compound & space group & method & volume per atom [Å3/atom] & observed \\
\hline
Co2 In1 Sc6 & Immm, No. 71 & r²SCAN & 20 & - \\
O4 Pt1 Zn2 & Imma, No. 74 & r²SCAN+rVV10 & 11 & - \\
lead niobate (PbNb2O6) & C2/c, No. 15 & r²SCAN+rVV10 & 13 & PbNb2O6 (R3m): volume = 13.62 Å³/atom (diffraction) \\
Bi1 Ga1 Te1 & Pnma, No. 62 & r²SCAN+rVV10 & 31 & - \\